First-principles data

- CrW2CN2 (C2), at 5 GPa: DFT-LDA total magnetic moment per atom 0.00 μB/atom
- Bi3FeO (Pm-3m): MACE-MPA-0 (machine-learned potential) (remark: not the ground state) mean atomic volume 25.0 Å^3/atom
- hexagonal-diamond Ge (P63/mmc), (0001) biaxial strain, ε = +1.6%: r²SCAN elastic strain energy 5.701 meV/atom, ⟨σ∥⟩ (tension positive) 2.670 GPa
- HfHgS2 (P3m1): TASK average electron effective mass 0.54 m_0
- Zn2STe (I-42d): DSH calculated band gap 2.86 eV [measured: ZnS0.5Te0.5 (alloy): band gap = 2.36 eV]
- Hg5S3SeTe (R3m): GGA-PBEsol isotropic shear modulus μ (Hill approximation) 14.08 GPa, Young's modulus (Voigt–Reuss–Hill average) 38.79 GPa, C11 72.57 GPa, C12 45.89 GPa, C13 38.24 GPa, C33 85.36 GPa
- CaF2 (calcium fluoride) (Pnma): r²SCAN mean atomic volume 12.3 Å^3/atom [measured: CaF2 (Fm-3m): volume = 13.59 Å³/atom (diffraction)]
- Sr2LaAgF8 (strontium lanthanum silver fluoride) (I4/mmm): r²SCAN unit cell dimension a 5.792 angstrom, unit-cell parameter c 11.51 angstrom, crystallographic density Dx 4.935 g/cm³, mean nearest-neighbour distance 2.456 angstrom
- MoPt (Pmma): MS-PBEl (remark: doubtful: it includes the strain energy of another functional's geometry) ΔEf -0.41 eV per atom
- ErCoAg intermetallic (Imma), same cell size and shape as ErCoZn: PBEsol+DMFT largest long-lived d-shell local moment in the paramagnetic state 0.298 Bohr magnetons, max. instantaneous d moment 1.452 Bohr magnetons, effective mass enhancement 1.384
- BeZnSe2 (beryllium zinc selenide) (Pmc21): r²SCAN mean atomic volume 19.8 Å^3/atom
- K2HgBr4 (potassium mercury bromide) (C2/m): DD-r2SCANH calculated band gap 4.21 eV
- InCuSnS3 (indium copper tin sulfide) (P21/m): HSE (remark: doubtful) average electron effective mass 0.60 m_0
- Zr2V2SnGe (zirconium vanadium tin germanide) (Imma): HSE D(E) averaged from about 0.4 eV below to about 0.4 eV above EF 0.343 states/eV per atom, isotropic shear modulus μ (Hill approximation) 58.49 GPa, Young's modulus (Voigt–Reuss–Hill average) 154.8 GPa, maximum phonon frequency at Γ (simulation cell) 303.3 cm⁻¹, mixing energy relative to ZrVSn and ZrVGe in the P4/nmm structure 25.23 meV/atom, Hill-averaged Poisson ratio 0.323
- Nb2CdC (niobium cadmium carbide) (P63/mmc): r²SCAN D(E) averaged from about 0.2 eV below to about 0.2 eV above EF 0.390 states/eV per atom
- Ta5Co intermetallic (Cmmm): r2SCAN+rVV10 calculated band gap 0.00 eV